Calculated properties

At the PBE+rVV10L level, hcp Pt (remark: without LO-TO splitting) shows a highest zone-center phonon frequency of 176 cm-1.
At the PBE+D3(BJ) level, Ti2SSe2Te [P3m1] shows a volume of 21.6 Å³/atom.
At the PET-MAD-S 1.6 (machine-learned potential) level, NaHV2O6 [R3] shows a lowest optical phonon at the zone centre (negative if imaginary) of -1512 cm⁻¹.
At the SevenNet-l3i5 (machine-learned potential) level, H2CdGeO4 [Pm] (-3% biaxial strain in the (001) plane, other dimensions held) shows an energy relative to the unstrained cell of 14.51 meV/atom and a mean in-plane stress, positive in tension of -9.542 GPa.
According to HSE06@PBE, B2NP [P-6m2] has a theoretical band gap of 0.68 eV.
At the HSE06@PBE level, MgCd3Zn2S6 [P3m1] (+1.5% uniaxial strain along [1-100]) shows a theoretical band gap of 2.23 eV.
At the rev-vdW-DF2 level, alpha-GeSe [Pnma] shows a volume of 23.6 Å³/atom. When it is measured, the volume is 22.57 Å³/atom (diffraction).
At the rigid-ion Morse (force field) level, Ca3MnO4 [C2/m] (+1% biaxial strain in the (010) plane) shows an energy relative to the unstrained cell of 1.731 meV/atom and a mean in-plane stress, positive in tension of 2.126 GPa.
At the PBE+D3(BJ) level, Sn3ZnO4 [P4mm] shows a lattice constant a of 5.432 Å, a lattice constant c of 4.660 Å, a density of 5.864 g/cm³ and a mean distance to the nearest neighbour of 2.101 Å.
According to PBEsol, InGa3N4 [P3m1] has an elastic constant C33 of 348.4 GPa, an elastic constant C44 of 70.70 GPa, a Poisson's ratio (Hill average) of 0.283, a Vickers hardness (empirical estimate) of 12.99 GPa, a longitudinal speed of sound in a polycrystal of 6.674 km/s and a transverse speed of sound in a polycrystal of 3.671 km/s.
According to PBE+U, NaPbV2F9 [C2/c] has a largest spin moment on one atom of 1.900 μB.
At the LDA level, Cs2TiF6 [P-3m1] shows a density of 4.761 g/cm³, a mean distance to the nearest neighbour of 2.117 Å, a lattice constant a of 6.019 Å, a lattice constant c of 4.753 Å and a mean distance from the Ti site to its 6 nearest neighbours of 1.865 Å. Experiment gives Cs2TiF6 (P-3m1) a density of 4.1 g/cm³ and a = 6.15, c = 4.96 Å (hexagonal, X-ray diffraction).
According to BLYP, CsCl-type MgPd [Pm-3m] has a volume of 16.9 Å³/atom. When it is measured, the volume is 15.19 Å³/atom (diffraction).
According to GW (G0W0@PBEsol), LiH [P63/mmc] has a theoretical band gap of 3.56 eV.
According to PBE, In2GeSiO7 [Cm] (+2.4% biaxial strain in the (001) plane) has a volume of 13.2 Å³/atom.
According to r2SCAN, Ti2MoCu3 [P3m1] (at 15 GPa) has a volume of 12.9 Å³/atom.